Computed values

tetragonal Ca4H6O (space group No. 137) was studied in r²SCAN, where its band gap Eg neglecting spin-orbit coupling (r2SCAN) equals 3.56 eV. monoclinic Bi3Ca6As (space group No. 14) was studied in r²SCAN, where its band gap Eg neglecting spin-orbit coupling (r2SCAN) equals 1.01 eV. Ba3Lu2O5F2 (space group I4/mmm) was studied in r²SCAN, where its band gap Eg neglecting spin-orbit coupling (r2SCAN) equals 3.88 eV. monoclinic ZrCu2Ca2S5 (space group No. 12) was studied in r²SCAN, where its band gap Eg neglecting spin-orbit coupling (r2SCAN) equals 0.24 eV. Within r²SCAN, trigonal HfTlKF6 (space group No. 163) is found to have a band gap Eg neglecting spin-orbit coupling (r2SCAN) of 5.24 eV. Within r²SCAN, trigonal TaURbS6 (space group No. 149) is found to have a band gap Eg neglecting spin-orbit coupling (r2SCAN) of 1.24 eV. hexagonal NbNaSeS (space group No. 186) was studied in r²SCAN, where its band gap Eg neglecting spin-orbit coupling (r2SCAN) equals 0.73 eV. Within r²SCAN, rhombohedral TaAgCl6 (space group No. 148) is found to have a band gap Eg neglecting spin-orbit coupling (r2SCAN) of 2.18 eV. Rb2KAu3Bi2 (space group R-3m) was studied in r²SCAN, where its band gap Eg neglecting spin-orbit coupling (r2SCAN) equals 1.16 eV. Within r²SCAN, rhombohedral Bi6PbTe10 (space group No. 166) is found to have a band gap Eg neglecting spin-orbit coupling (r2SCAN) of 0.70 eV. triclinic C6H5AsN2S2 (space group No. 2) was studied in r²SCAN, where its band gap Eg neglecting spin-orbit coupling (r2SCAN) equals 1.51 eV. Within r²SCAN, SrInI3 (space group Cmcm) is found to have a band gap Eg neglecting spin-orbit coupling (r2SCAN) of 3.14 eV. Within r²SCAN, monoclinic BeK2O2 (space group No. 14) is found to have a band gap Eg neglecting spin-orbit coupling (r2SCAN) of 3.72 eV. Within r²SCAN, monoclinic Sc2Y4C3S3 (space group No. 15) is found to have a band gap Eg neglecting spin-orbit coupling (r2SCAN) of 0.28 eV. Within r²SCAN, CsRbBeI4 (space group P21/m) is found to have a band gap Eg neglecting spin-orbit coupling (r2SCAN) of 4.71 eV. Within r²SCAN, CsSr2Nb3O10 (space group P4/mmm) is found to have a band gap Eg neglecting spin-orbit coupling (r2SCAN) of 1.97 eV. tetragonal CaK2H4 (space group No. 139) was studied in r²SCAN, where its band gap Eg neglecting spin-orbit coupling (r2SCAN) equals 3.86 eV. Within r²SCAN, monoclinic C14H14N8S4 (space group No. 14) is found to have a band gap Eg neglecting spin-orbit coupling (r2SCAN) of 2.18 eV. Within r²SCAN, orthorhombic NiCuSbSe3 (space group No. 19) is found to have a band gap Eg neglecting spin-orbit coupling (r2SCAN) of 0.36 eV. C16H22N10O10 (space group P-1) was studied in r²SCAN, where its band gap Eg neglecting spin-orbit coupling (r2SCAN) equals 2.89 eV. Within r²SCAN, monoclinic LiSb3O8 (space group No. 14) is found to have a band gap Eg neglecting spin-orbit coupling (r2SCAN) of 1.97 eV. Within r²SCAN, monoclinic SrAg2K2Cl6 (space group No. 12) is found to have a band gap Eg neglecting spin-orbit coupling (r2SCAN) of 3.50 eV. rhombohedral Ta2Cr2O11 (space group No. 166) was studied in r²SCAN, where its band gap Eg neglecting spin-orbit coupling (r2SCAN) equals 2.21 eV. monoclinic Ta4Rb6S25 (space group No. 15) was studied in r²SCAN, where its band gap Eg neglecting spin-orbit coupling (r2SCAN) equals 1.61 eV. Experiment gives it a band gap of 2.35 eV (powder, diffuse reflectance). Within r²SCAN, monoclinic C16H12N4O4Zn (space group No. 15) is found to have a band gap Eg neglecting spin-orbit coupling (r2SCAN) of 3.24 eV. Within r²SCAN, monoclinic C14H18CuIN4S2 (space group No. 15) is found to have a band gap Eg neglecting spin-orbit coupling (r2SCAN) of 2.25 eV. Within r²SCAN, orthorhombic AuFr4Br3 (space group No. 65) is found to have a band gap Eg neglecting spin-orbit coupling (r2SCAN) of 3.44 eV. Within r²SCAN, La4Bi2S9 (space group Pnma) is found to have a band gap Eg neglecting spin-orbit coupling (r2SCAN) of 1.29 eV. SrAgP (space group P63/mmc) was studied in r²SCAN, where its band gap Eg neglecting spin-orbit coupling (r2SCAN) equals 0.59 eV. orthorhombic Bi3NaO4Cl2 (space group No. 38) was studied in r²SCAN, where its band gap Eg neglecting spin-orbit coupling (r2SCAN) equals 2.98 eV. As measured, Bi3NaO4Cl2 (alloy, I4/mmm) has a band gap of 3.04 eV (UV-vis diffuse reflectance). monoclinic PaAlCaO5 (space group No. 15) was studied in r²SCAN, where its band gap Eg neglecting spin-orbit coupling (r2SCAN) equals 3.83 eV. monoclinic PdCu2K2Br6 (space group No. 12) was studied in r²SCAN, where its band gap Eg neglecting spin-orbit coupling (r2SCAN) equals 0.66 eV.